The (100) surface of rutile TiO2 [P42/mnm] (4.6 Å film) was studied in PBE, where its ionization potential equals 7.99 eV. In experiments on TiO2 (P42/mnm), the ionisation energy is 8.2 eV ((110) face).

Within PBE, O_N (site 3 of 4) in Ga3AlN4 [P3m1, trigonal] (1-in-16 replacement) is found to have a computed widest gap near the Fermi level of 1.796 eV and a computed gap between filled and empty levels of 0.000 eV. Measurements on Ga3AlN4 (alloy, P63mc) find a band gap of 3.95 eV (film, 106 nm, 300 K, spectroscopic ellipsometry).